Computed values

Calculations on MnFeNi6 in P4/mmm, No. 123 with WC yield a net magnetization of 1.23 μ_B/atom.
Calculations on TiTa2NbC4 in C2/m, No. 12 with DFT-r2SCAN yield a formation enthalpy of -0.84 eV per atom.
As measured, unstrained SnO (P4/nmm) has a band gap of 0.7 eV. Calculations on tetragonal SnO (ε_biax = +3% in the (001) plane, all other strains zero) with DFT-PBE yield a calculated bandgap of 0.62 eV.
Calculations on CuSnO2 in P4mm with rev-vdW-DF2 (remark: without LO-TO splitting) yield a highest-frequency Γ mode without LO–TO splitting of 537 cm^-1.
With DFT-PBEsol, we obtain for InLiO in P4/mmm, No. 123 ((001) biaxial strain, ε = -1.5%) a lowest Γ-point phonon frequency excluding acoustic modes (imaginary reported as negative) of 87.61 cm^-1.
Calculations on ZnCdGa4O8 in F-43m, No. 216 ((001) biaxial strain, ε = -3%) with DFT-PBEsol yield a volume of 10.7 Å³/atom.
With DFT-PBE, we obtain for ordered Si1.5Ge1.5N4 in R3, No. 146 (remark: doubtful) a hole conductivity effective mass (directional harmonic mean) of 1.520 mₑ.
With DFT-HSE06, we obtain for NaYbS2 in R-3m, No. 166 (+2% uniaxial deformation along [0001], cell otherwise fixed) (remark: 4f levels left out) a calculated smallest direct gap of 4.288 eV.
Calculations on Ta2O4S in C2/m, No. 12 with DFT-PBEsol yield a smallest first-neighbour distance of oxygen of 1.871 Å and a maximum first-shell O–neighbour separation r_max of 1.935 Å.
Calculations on rutile-type IrO2 ((001) biaxial strain, ε = +1.5%) with vdW-DF-C09 yield an electronic DOS in a window of about ±0.2 eV centered on the Fermi energy of 0.494 states/eV per atom, a strain energy of 7.106 meV per atom and an average in-plane stress (tensile positive) of 6.699 GPa.
With DFT-PBEsol, we obtain for GeSi2P4 in P21/m, No. 11 ((100) biaxial strain, ε = +2.4%) a volume of 22.4 Å³/atom.
Calculations on Sr2BiTaO6 in R-3, No. 148 ((0001) biaxial strain, ε = +2%) with DFT-PBEsol yield a (0001) out-of-plane strain of -1.578 %.
Calculations on GeSi2N4 in Cc with GFN1-xTB (tight binding) yield a volume of 10.9 Å³/atom.
With PBE+U, we obtain for Mg4Ni6SbO12 in P1, No. 1 a cell parameter a of 7.764 Å, a unit-cell edge length b of 7.781 Å and a unit-cell edge length c of 7.872 Å.
Calculations on a sheet of NbS2 with DFT (LDA) yield an electronic DOS in a window of about ±0.2 eV centered on the Fermi energy of 0.844 states/eV per atom and an in-plane ⟨Y_2D⟩ of 93.73 N/m.
Calculations on BaSrW2O8 in I-4, No. 82 (ε_biax = +2.25% in the (001) plane, all other strains zero) with LAK yield a strain energy of 6.821 meV per atom and an average in-plane stress (tensile positive) of 3.436 GPa.
Calculations on SrTaNb2O6 in Amm2, No. 38 with DFT (LDA) yield a density ρ of 7.432 g/cc, an average nearest-neighbour interatomic distance of 2.029 Å, a cell parameter a of 2.898 Å, a unit-cell edge length b of 11.63 Å, a unit-cell edge length c of 7.293 Å and a mean bond length between the Sr site and its 12 nearest neighbours of 2.789 Å.
Experimentally, InAs (F-43m) has a Poisson's ratio of 0.282 (isotropic average of measured elastic constants), a Knoop hardness of 381 kgf/mm² (300 K), a longitudinal speed of sound of 4.2 km/s and a transverse speed of sound of 2.35 km/s. Experimentally, InAs (sphalerite, F-43m) has a Debye temperature of 249 K (0 K). With DFT-PBEsol, we obtain for 2H-InAs a C44 of 21.42 GPa, a Poisson's ratio (Voigt–Reuss–Hill average) of 0.301, an estimated Vickers hardness (empirical correlation) of 3.919 GPa, a polycrystalline longitudinal sound velocity of 4.032 km/s, an aggregate shear-wave velocity V_S of 2.150 km/s and a Debye temperature (elastic) of 235.3 K.
With DFT-PBEsol, we obtain for Pb3SnSe4 in Cmmm a Voigt–Reuss–Hill shear modulus of 30.06 GPa, an E_Hill of 76.10 GPa, a Poisson's ratio (Voigt–Reuss–Hill average) of 0.266, a polycrystalline longitudinal sound velocity of 3.460 km/s, an aggregate shear-wave velocity V_S of 1.954 km/s and a Debye temperature (elastic) of 213.5 K.
Calculations on ordered Ge0.125Si0.875C in P3m1, No. 156 (-2.25% axial strain in the [0001] direction) with GFN1-xTB (tight binding) yield a hole conductivity effective mass (directional harmonic mean) of 0.892 mₑ, a strain energy of 7.797 meV per atom and a uniaxial stress (+ tensile, − compressive) of -9.787 GPa.
With DFT-PBE, we obtain for Sn2GeSi in P3m1 (+1% uniaxial strain along [0001]) (remark: doubtful) a strain energy of 0.744 meV per atom.
Calculations on Mg2SnPF3 in P4/mmm, No. 123 with SevenNet-l3i5 (machine-learned potential) yield a lowest Γ-point phonon frequency excluding acoustic modes (imaginary reported as negative) of -244.4 cm^-1.
With DFT-PBEsol, we obtain for InNbS4 in R-3m, No. 166 (10 GPa) a ΔV/V of -9.559 %.
With GW (G0W0 from PBEsol), we obtain for Mg2AsI in R3m, No. 160 (-3% axial strain in the [11-20] direction) a calculated bandgap of 1.45 eV.